| formula | symmetry | system | method | remark | result | experiment |
|---|---|---|---|---|---|---|
| AuNiIn2 | P3m1 | - | PET-OMat-S (machine-learned potential) | - | C11 56.22 GPa; C12 49.81 GPa; C13 61.79 GPa; C33 114.2 GPa; C44 0.34 GPa | - |
| Rb3NbTe4 | I-43m, no. 217 | - | MACE-MPA-0 (machine-learned potential) | - | C11 29.71 GPa; C12 7.05 GPa; C44 -1.50 GPa | - |
| AgNa2Cl3 | P-3m1, no. 164 | on the lattice of KNa2Cl3 | PBEsol | - | C11 20.98 GPa; C12 19.65 GPa; C13 8.14 GPa; C33 29.99 GPa; C44 -2.74 GPa | - |
| Cu2PtAl3 | P4/mmm | - | SevenNet-l3i5 (machine-learned potential) | - | C11 90.87 GPa; C12 114.8 GPa; C13 118.9 GPa; C33 161.9 GPa; C44 40.41 GPa | - |
| Na4SrTe2F2 | P4/mmm, no. 123 | - | SevenNet-0+D3(BJ) (machine-learned potential) | - | C11 35.72 GPa; C12 21.02 GPa; C13 -0.17 GPa; C33 11.63 GPa; C44 -1.70 GPa | - |
| MgSn3N | Pm-3m | - | PET-OMat-S (machine-learned potential) | - | C11 39.91 GPa; C12 59.03 GPa; C44 -7.58 GPa | - |
| Na2LiSbSe4 | I-4, no. 82 | - | PET-OMat-S (machine-learned potential) | - | C11 37.85 GPa; C12 13.94 GPa; C13 17.10 GPa; C33 13.41 GPa; C44 8.64 GPa | - |
| LuAuTe2 | R-3m, no. 166 | - | PET-MAD-S 1.6 (machine-learned potential) | - | C11 100.2 GPa; C12 72.94 GPa; C13 56.18 GPa; C33 85.47 GPa; C44 -7.51 GPa | - |
| Ba2Na3Se2Te2 | I4/mmm, no. 139 | - | PET-OMAD-S (machine-learned potential) | - | C11 52.78 GPa; C12 -5.82 GPa; C13 14.46 GPa; C33 27.32 GPa; C44 -14.01 GPa | - |
| ZnZrF6 | R-3, no. 148 | - | PBEsol | doubtful: the cell is unstable against strain in DFT | C11 24.33 GPa; C12 -32.61 GPa; C13 -9.69 GPa; C33 35.32 GPa; C44 -10.48 GPa | - |
| Pb3HgS4 | P-43m, no. 215 | - | PBEsol | doubtful: the cell is unstable against strain in DFT | C11 45.64 GPa; C12 42.00 GPa; C44 -15.13 GPa | - |
| CdMnAu2 | Fm-3m, no. 225 | - | SevenNet-l3i5 (machine-learned potential) | - | C11 102.3 GPa; C12 103.5 GPa; C44 22.67 GPa | - |
| Ba3As2N | P-62m, no. 189 | - | PET-OMat-S+D3(BJ) (machine-learned potential) | - | C11 49.26 GPa; C12 28.97 GPa; C13 19.07 GPa; C33 47.10 GPa; C44 -15.55 GPa | - |
| La2Co2ZnCd | P-3m1, no. 164 | - | MACE-MPA-0 (machine-learned potential) | - | C11 60.32 GPa; C12 101.4 GPa; C13 48.28 GPa; C33 71.31 GPa; C44 20.42 GPa | - |
| NaAlS2 | R3m, no. 160 | - | PBEsol | doubtful: the cell is unstable against strain in DFT | C11 116.8 GPa; C12 40.28 GPa; C13 20.54 GPa; C33 139.1 GPa; C44 -22.16 GPa | - |
| Sb3AlN2As2 | P3m1, no. 156 | - | MACE-MPA-0 (machine-learned potential) | doubtful: the cell is unstable against strain in DFT | C11 73.48 GPa; C12 38.90 GPa; C13 15.38 GPa; C33 57.06 GPa; C44 -11.11 GPa | - |
| Sb6MoO12 | R-3, no. 148 | - | PET-OMAD-S (machine-learned potential) | - | C11 14.54 GPa; C12 11.53 GPa; C13 17.99 GPa; C33 122.0 GPa; C44 18.83 GPa | - |
| Co2In3Ni2 | R3m, no. 160 | - | SevenNet-l3i5 (machine-learned potential) | - | C11 73.95 GPa; C12 81.41 GPa; C13 85.59 GPa; C33 162.0 GPa; C44 10.83 GPa | - |
| Ga7N2P2Sb3 | R3m, no. 160 | - | PET-OMat-S (machine-learned potential) | - | C11 53.34 GPa; C12 63.33 GPa; C13 45.41 GPa; C33 123.3 GPa; C44 20.78 GPa | - |
| SbGaO2Se | P4mm, no. 99 | - | MACE-MPA-0 (machine-learned potential) | - | C11 126.9 GPa; C12 94.96 GPa; C13 45.11 GPa; C33 120.3 GPa; C44 -2.15 GPa | - |
| Na2PbSiSe4 | I-42m, no. 121 | - | PBEsol | doubtful: the cell is unstable against strain in DFT | C11 39.74 GPa; C12 31.74 GPa; C13 22.98 GPa; C33 31.71 GPa; C44 5.81 GPa | - |
| BaSrScSbO6 | R3 | on the lattice of BaSrScBiO6 | PBEsol | - | C11 151.3 GPa; C12 140.0 GPa; C13 60.95 GPa; C33 227.3 GPa; C44 -20.67 GPa | - |
| Ta3Ti4 | I4/mmm, no. 139 | - | MACE-MPA-0 (machine-learned potential) | doubtful: it relaxed to a cell whose proportions differ from the given one's by over 8% | C11 99.95 GPa; C12 101.6 GPa; C13 98.48 GPa; C33 172.5 GPa; C44 30.63 GPa | - |
| Pt | - | - | GFN1-xTB (tight binding) | - | C11 196.4 GPa; C12 191.7 GPa; C44 -23.23 GPa | C11 = 358 GPa (extrapolated to 0 K), C12 = 251 GPa (fcc), C44 = 76.5 GPa (single crystal, 300 K) |